First-principles data

PBE+U gives CrOsO5 (C2/c, No. 15) a cell volume per atom of 16 Å3/atom.

PBEsol gives magnesium tin nitride (MgSnN2) (P3m1, No. 156) (at 20 GPa) a cell volume per atom of 12 Å3/atom.

PBE+U gives K4Ni2O5 (P21/c) a cell volume per atom of 17 Å3/atom.

When HfSi (Pnma) is measured, the volume is 16.97 Å³/atom (diffraction). MACE-MPA-0 (machine-learned potential) predicts that HfSi (Fm-3m) has a cell volume per atom of 19 Å3/atom.